Crystal, Space group, Case, Functional, Remark, Result, expt.
rocksalt strontium selenide, -, -, MACE-MPA-0+D3(BJ) (machine-learned potential), -, mean atomic volume 30.1 Å^3/atom, volume 30.23 Å³/atom (diffraction)
GeSiCSn, P3m1, "neutral vacancy on the Sn sublattice (VSn), 36-atom supercell, referenced to the pure elements", LAK, doubtful: it includes the strain energy of another functional's geometry, energy of formation 3.61 eV, -
SrMg₄Ti, P6̄m2, "neutral Ti antisite on the Mg site (TiMg) (next to 6 Mg), 36-atom supercell", LDA, -, electronic DOS in a window of about ±0.4 eV centered on the Fermi energy 1.037 states/eV per atom; degree of spin polarisation around EF -1.59 %; total spin magnetic moment of the cell 6.026 μB; maximum site-projected spin moment 0.701 μB, -
A15 Ti₃Ir, -, "substitutional Hf impurity at the Ti site (HfTi), with 4.17% hafnium", PBEsol, -, lattice constant a 4.968 angstrom; mean dopant-site bond length (CN = 14) 2.921 angstrom; change in average atomic volume 0.979 %, -
(112̄0) In₂GaN₂As surface, P3m1, 3.6-Å-thick slab, PBEsol, -, electron affinity (EA) 3.84 eV, -
BaAlSi, P6̄m2, "substitutional Ga impurity at the Si site (GaSi), with 12.5% gallium", PBEsol, -, electronic DOS in a window of about ±0.4 eV centered on the Fermi energy 0.544 states/eV per atom, -
PdSe₂ (palladium diselenide), Pbca, "neutral Se self-interstitial (Seᵢ), 24-atom supercell", rVV10, -, electronic DOS in a window of about ±0.4 eV centered on the Fermi energy 0.550 states/eV per atom, -
SnC (tin carbide), Pnnm, "(001) face, 3.5-Å-thick slab", PBE, -, electron affinity (EA) 4.05 eV, -
tetragonal barium peroxide, -, "substitutional K impurity at the Ba site (KBa), sublattice concentration 1/8", r2SCAN, -, lattice constant a 3.820 angstrom; unit-cell edge length c 6.819 angstrom; mean dopant-site bond length (CN = 10) 2.815 angstrom; change in average atomic volume 0.019 %, -
Ti (titanium), -, "(112̄0) thin film, about 7 Å thick, with nickel in place of the outermost titanium", PBE, -, vacuum work function 4.52 eV, -
Hf3S5Se, R3, "sheet, 1 layer", r2SCAN, -, calculated Eg (direct) 2.107 eV, "bulk Hf3S5Se (alloy, P-3m1): band gap 1.73 eV (300 K, optical absorption edge)"
In₃Ga₂P₃As₂, Cm, "substitutional Pb impurity at the In site (PbIn) (site 2 of 3), sublattice concentration 1/9", PBEsol, doubtful: it includes the strain energy of another functional's geometry, substitutional energy 1.35 eV, -
(110) MgZnO₂ surface, P4/mmm, 10.5-Å-thick slab, HSE06@PBE, -, calculated E_gap 3.19 eV, Mg0.5Zn0.5O (alloy): band gap 4.5 eV (film)
LuN (lutetium mononitride), Fm3̄m, "(001) face, 14.1-Å-thick slab", TPSS, doubtful: the gap is so narrow that the bands may be crossed or inverted, calculated E_gap 0.13 eV, "bulk LuN (rock-salt, Fm-3m): band gap 1.55 eV"
KSbS₂, C2/c, -, PBEsol, -, average distance between K and its 6 nearest neighbours 3.180 angstrom, -
HfO₂ (hafnia), P4₂/nmc, "(100) face, 5.3-Å-thick slab", LDA, -, IP 4.84 eV, -
MgZn2O3, P3m1, "(11-20) surface, 9.7 Å film", PBE, -, electron affinity (EA) 3.96 eV, -
MgCdAsCl, P3m1, "(11-20) surface, 4.4 Å film", r2SCAN, -, electron affinity (EA) 3.91 eV, -
HSnPO₃, Cc, "freestanding sheet, 1L", r2SCAN+rVV10, -, formation enthalpy -1.65 eV atom⁻¹, -
Bi₂SSe₂, R3̄m, "freestanding sheet, 1L", r2SCAN+rVV10, -, cleaving energy 0.29 J/m^2, -
FeS (ferrous sulfide), -, "substitutional Li impurity at the Fe site (LiFe) in a sheet, with 12.5% lithium", LDA, -, electronic DOS in a window of about ±0.4 eV centered on the Fermi energy 0.577 states/eV per atom, -
Sn2Ge4Se3Te3, Cm, -, PBEsol, -, lattice constant a 7.130 angstrom; b-axis length 12.49 angstrom; unit-cell edge length c 7.354 angstrom, -
PtSeTe, -, "neutral Te vacancy (site 1 of 3) in a sheet, 36-atom cell", LDA, -, electronic DOS in a window of about ±0.4 eV centered on the Fermi energy 0.306 states/eV per atom, -
TaSnS₂, P6₃/mmc, -, PBEsol, -, electronic DOS in a window of about ±0.4 eV centered on the Fermi energy 0.310 states/eV per atom, -
L12 Au₃Li, -, -, r2SCAN+D3(BJ), -, calculated E_gap 0.00 eV, -
NbSSe, R3m, "freestanding sheet, 4 monolayers", PBE+D3(BJ), -, electronic DOS in a window of about ±0.2 eV centered on the Fermi energy 0.888 states/eV per atom, -
TeSeO6, C2, "sheet, 2 layers", HSE06@PBE, -, calculated Eg (direct) 4.479 eV, -
Ta₂NbN₃, Pmc2₁, "neutral vacancy on the Nb sublattice (VNb), 24-atom supercell, referenced to the pure elements", PET-MAD-S 1.6 (machine-learned potential), -, energy of formation 3.87 eV, -
SiGe, Cc, "P substituting for Si (next to 3 Ge and 1 Si), 5.56% P", PBEsol, -, lattice constant a 11.74 angstrom; b-axis length 6.820 angstrom; unit-cell edge length c 6.414 angstrom; mean dopant-site bond length (CN = 4) 2.397 angstrom; change in average atomic volume -0.090 %, -
Ag₂AlF₅, P4/mmm, -, PBEsol, doubtful: the cell is unstable against strain in DFT, C11 77.47 GPa; C12 8.44 GPa; C13 33.03 GPa; C33 159.0 GPa; C44 -10.40 GPa, -
CdZnSeTe, R3m, -, SevenNet-l3i5 (machine-learned potential), -, mean atomic volume 29.7 Å^3/atom, -
(110) beta1-NiZn surface, -, 7.7-Å-thick slab, LDA, -, vacuum work function 4.77 eV, -